DFT results

formula & space group & case & theory & remark & result & observed \\
\hline
LiBeAs & P4/nmm & +1.5% biaxial strain in the (100) plane & PET-OMat-S (machine-learned potential) & - & volume 14.9 Å³ per atom & unstrained LiBeAs (P4/nmm): volume 14.57 Å³/atom (diffraction) \\
AgRuO3 & No. 47 & - & RPA@r2SCAN & - & energy of formation -0.65 eV per atom & - \\
MgZnO2 & P4/mmm & -1% uniaxial strain along [110] & PET-OMAD-S (machine-learned potential) & - & energy relative to the unstrained cell 0.597 meV/atom; uniaxial stress, positive in tension -2.038 GPa & - \\
BaSe2S & No. 113 & -3% uniaxial strain along [100], other dimensions held & r²SCAN & - & theoretical smallest direct gap 1.303 eV & - \\
IrCo3Nb4 & No. 139 & -3% uniaxial strain along [110] & PBEsol & - & density of states within about 0.2 eV of the Fermi level 0.944 states/eV per atom; energy relative to the unstrained cell 3.389 meV/atom; uniaxial stress, positive in tension -2.413 GPa & - \\
PbPd2Mn & No. 225 & -1.2% biaxial strain in the (001) plane & PBEsol & - & density of states within about 0.2 eV of the Fermi level 0.495 states/eV per atom; mean Fermi velocity 6.090 10⁵ m/s; spin polarisation near the Fermi level -9.61 %; largest spin moment on one atom 4.026 μB; energy relative to the unstrained cell 0.257 meV/atom; mean in-plane stress, positive in tension -0.111 GPa & - \\
Cu2TaScCa & No. 119 & - & HSE06 & doubtful: it relaxed to a cell whose proportions differ from the given one's by over 8% & volume 20.8 Å³ per atom & - \\
Ni2LaP2 & No. 139 & +1% biaxial strain in the (001) plane & r²SCAN & - & resistivity times mean free path, ρλ (along c) 12.81 10⁻¹⁶ Ω m²; energy relative to the unstrained cell 1.933 meV/atom; mean in-plane stress, positive in tension 2.095 GPa & - \\
Ti2N2Se & P-3m1 & on the lattice of Hf2N2Se & AM05 & - & theoretical band gap 0.00 eV & - \\
Ta3Ru & P4/mmm & - & HSE06 & - & density of states within about 0.2 eV of the Fermi level 0.267 states/eV per atom; mean Fermi velocity 8.187 10⁵ m/s & - \\
Ga2Zn2Y & No. 139 & - & N12 & - & volume 17.6 Å³ per atom & - \\
Ti3S2Se2Te2 & No. 156 & - & rVV10 & - & lowest optical phonon at the zone centre (negative if imaginary) 21.11 cm⁻¹ & - \\